First-principles data

LuScF6 (P-3m1); GGA-PBE; cell length a 3.816 angstrom; lattice parameter c 8.319 angstrom; mass density 5.285 g/cm³; average nearest-neighbor distance 2.151 angstrom
ordered Zr0.5Ti0.5O2 (Pmmm, no. 47), +2% uniaxial strain along [001], other dimensions held; GGA-PBE; reciprocal of the direction-averaged inverse hole effective mass 2.689 m_e; strain energy 5.283 meV atom⁻¹; uniaxial stress (+ tensile, − compressive) 7.330 GPa
B2 CuSc; GGA-PBE; density of states N(E) averaged over approximately EF ± 0.2 eV 0.705 states/eV per atom; average electron speed at the Fermi level 4.766 10⁵ m/s
SnSc2S2Te2 (I-4m2); PET-MAD-S 1.6 (machine-learned potential); E_form -1.1 eV atom⁻¹
WCo3PtFe3 (P-4m2); GGA-PBEsol; mean atomic volume 12 Å³/atom
WMoS3Te (P3m1), +1.6% biaxial strain in the (0001) plane, other dimensions held; PBE+D3(BJ); strain energy 7.276 meV atom⁻¹; average in-plane normal stress (+ tensile, − compressive) 3.893 GPa
CaMgCd2Cl8 (P2/m), +3.38% shear strain between [010] and [100]; GGA-PBE; calculated direct gap Eg,dir 3.808 eV
ZrTiSi4 (Amm2), at 4 GPa; GGA-PBEsol; cell length a 3.584 angstrom; unit-cell edge length b 3.567 angstrom; lattice parameter c 13.82 angstrom; mass density 4.726 g/cm³; average nearest-neighbor distance 2.510 angstrom; min. Zr–1NN distance 2.646 angstrom
InB3N3P (P3m1); r2SCAN+D3(BJ) (remark: doubtful); E_form 0.4 eV atom⁻¹
2H-WSe2; rev-vdW-DF2; mean atomic volume 21 Å³/atom [lab value: volume 20.26 Å³/atom (diffraction)]
ordered W0.25Mo0.75S2 (Pmm2, no. 25); r2SCAN+rVV10; calculated bandgap 1.0 eV
GeBi2Sb2Te7 (P-3m1, no. 164), +2% biaxial strain in the (0001) plane; rev-vdW-DF2; calculated bandgap 0.2 eV